crystal & symmetry & case & method & remark & result & expt. \\
\hline
SnTi2Sr3O9 & P4/mmm & phosphorus substituting for oxygen (P_O) (site 1 of 4), 1 of 18 replaced & SevenNet-l3i5 (machine-learned potential) & - & substitution energy 5.45 eV & - \\
NiCoRuGe6 & Imm2 & (110) surface plane, 13.1 Å thick & r2SCAN+rVV10 & - & density of states within about 0.2 eV of the Fermi level 0.469 states/eV per atom & - \\
LuYO3 & P3m1 & zirconium substituting for yttrium (Zr_Y), 1 of 6 replaced & PBE & - & lattice constant a 3.617 Å; lattice constant c 5.783 Å; mean distance from the doped site to its 7 nearest neighbours 2.261 Å; change in volume per atom -0.905 % & - \\
ZnMg2O3 & Immm & neutral zinc-on-magnesium antisite defect (Zn_Mg), in-plane biaxial strain of +1.5%, (001) orientation (pseudocubic {110}), 30-atom simulation cell & HSE06 & - & calculated widest gap near the Fermi level 4.258 eV; calculated gap between filled and empty levels 4.258 eV & - \\
zinc germanium nitride & R3m & - & PET-OMat-S+D3(BJ) (machine-learned potential) & - & volume 11.7 Å³ per atom & ZnGeN2 (Pna21): volume 11.40 Å³/atom (diffraction) \\
MoWTe4 & Cm & - & r²SCAN & doubtful: it includes the strain energy of another functional's geometry & formation energy -0.16 eV per atom & - \\
matlockite PbFCl & - & (100) surface plane, 4.1 Å thick & PBE+SOC & - & surface energy 0.12 J/m² & - \\
GaScIn2O6 & R3 & - & r²SCAN & doubtful & hole mass (harmonic mean over directions) 1.851 m_e & - \\
magnesium acetylide & I4/mmm & (001) surface plane, 11.2 Å thick & r²SCAN & - & ionization potential 7.03 eV & - \\
RbCsI2 & - & (11-20)-oriented film, t_film ≈ 11 Å, surface ∥ parent {110}_cubic, outermost Rb → K & revPBE+D3(BJ) & - & calculated smallest direct gap 3.587 eV & - \\
niobium mononitride & I41md & (110) surface plane, 7.2 Å thick & PET-OMat-S (machine-learned potential) & - & surface energy 2.56 J/m² & - \\
huntite-type YFe3B4O12 & R32 & - & r²SCAN & not the ground state & largest spin moment on one atom 4.198 μB & - \\
MnZn5Se6 & Pmm2 & Te substituting for Se (site 4 of 4), 1 in 12 & optB88-vdW+U & - & net spin moment of the cell 9.998 μB; largest spin moment on one atom 4.511 μB & - \\
gamma-TaNO & - & (001) surface plane, 6.4 Å thick & PBE & doubtful: it includes the strain energy of another functional's geometry & surface energy 1.09 J/m² & - \\
Zr2N & P42/mnm & (100) surface plane, 13.4 Å thick & PBE & doubtful: it includes the strain energy of another functional's geometry & surface energy 2.31 J/m² & - \\
Al2ScLaO6 & Imm2 & - & PBE & - & volume 10.6 Å³ per atom & - \\